First-principles data

- PbCd2STe2 in Imm2: PBEsol mean atomic volume 34.3 Å^3/atom
- C3H5NS2 in P-1, under 3 GPa pressure: HSE06+D3 mean atomic volume 9.7 Å^3/atom; vs observed: C3H5NS2 (P-1) at ambient pressure: volume 11.34 Å³/atom (120 K, diffraction)